Calculations on YNiInSi2 in I-4m2 with MACE-MPA-0 (machine-learned potential) (remark: without LO-TO splitting) yield a highest Γ-point phonon frequency of 441 cm-1.
Calculations on VMnIn in I4mm with GGA-PBEsol (remark: without LO-TO splitting) yield a highest Γ-point phonon frequency of 330 cm-1.
Calculations on Ti6TaMoGe4 in C2/m with r²SCAN (remark: without LO-TO splitting) yield a highest Γ-point phonon frequency of 321 cm-1.
Calculations on Mg3Pb4S7 in R-3m (uniaxial strain ∥ [0001]: +2.25%) with GGA-PBEsol (remark: without LO-TO splitting) yield a highest Γ-point phonon frequency of 325 cm-1.
With PET-MAD-S 1.6+D3(BJ) (machine-learned potential), we obtain for AtF3 in Cmcm (remark: doubtful: it relaxed to a cell whose proportions differ from the given one's by over 8%; without LO-TO splitting) a highest Γ-point phonon frequency of 534 cm-1.
With LDA, we obtain for GeS2 in I-42d ((001) plane strained biaxially by +3%) (remark: doubtful: it relaxed to a cell whose proportions differ from the given one's by over 8%; without LO-TO splitting) a highest Γ-point phonon frequency of 402 cm-1.
Calculations on RbAgH2Cl4 in I222 with GGA-PBEsol (remark: doubtful: two programs disagree under PBEsol; without LO-TO splitting) yield a highest Γ-point phonon frequency of 969 cm-1.
With r2SCAN+D3(BJ), we obtain for La2SeF2Cl2 in R-3m (uniaxial strain ∥ [1-100]: -1.2%) (remark: without LO-TO splitting) a highest Γ-point phonon frequency of 333 cm-1.
Calculations on SrTaP2O8 in C2/m ((001) plane strained biaxially by -2%) with r²SCAN (remark: without LO-TO splitting) yield a highest Γ-point phonon frequency of 1204 cm-1.
With GGA-PBEsol, we obtain for Zn3Se2Te in Imm2 ((001) plane strained biaxially by -1.5%) (remark: without LO-TO splitting) a highest Γ-point phonon frequency of 224 cm-1.
Calculations on Ta3Pd2 in I4/mmm (under biaxial strain of +2% in the (001) plane, other dimensions fixed) with GGA-PBEsol (remark: without LO-TO splitting) yield a highest Γ-point phonon frequency of 175 cm-1.
Experimentally, unstrained ZrGeO4 (I41/a) has a highest zone-centre phonon of 802 cm⁻¹ (powder, Raman spectroscopy). With r²SCAN, we obtain for scheelite-type ZrGeO4 ((100) plane strained biaxially by +0.8%) (remark: without LO-TO splitting) a highest Γ-point phonon frequency of 787 cm-1.